At the r2SCAN level, Cr5Te6Se2 (C2/m) (remark: metallic, and in good metals electrons carry most of the heat) shows a bulk over shear modulus of 1.77, a longitudinal sound speed of 3.53 km/s, a transverse sound speed of 2.00 km/s, a mean sound speed of 2.23 km/s, a Debye temperature of 227 K and a minimum lattice thermal conductivity of 0.49 W/(m K).
According to r2SCAN, FeGa2Se4 (P-42m) has an electron mass (in the ab plane) of 0.54 m_e and an electron mass (along c) of 0.37 m_e.
At the r2SCAN level, abhurite (Sn21O6(OH)14Cl16) shows an electron density of states mass of 5.7 m_e, an effective density of conduction states at 300 K of 3.4e+20 per cm³, a distance to the next conduction band of 0.00 eV, a hole mass of 18 m_e, a hole density of states mass of 11 m_e and an effective density of valence states at 300 K of 8.9e+20 per cm³.
According to r2SCAN+rVV10, TaNb2Se6 (C2/m) has a resistivity times mean free path along worst axis of 78.2 ×10⁻¹⁶ Ω m².
At the r2SCAN level, CaPtGa (P6_3/mmc) shows a volume of 21.1 Å³ per atom. Measurements on CaPtGa (Pnma) find a volume of 20.14 Å³/atom (diffraction).
At the r2SCAN level, Y2CuAg (P4/mmm) shows a volume of 22.3 Å³ per atom.
At the r2SCAN+rVV10 level, RbLi3Te2 (C2/m) shows a volume of 28.2 Å³ per atom.
According to r2SCAN, TiCu4ZnGa2 (P4/mmm) (remark: metallic, and in good metals electrons carry most of the heat) has a bulk over shear modulus of 2.57, a longitudinal sound speed of 5.11 km/s, a transverse sound speed of 2.59 km/s, a mean sound speed of 2.90 km/s, a Debye temperature of 366 K and a minimum lattice thermal conductivity of 1.0 W/(m K).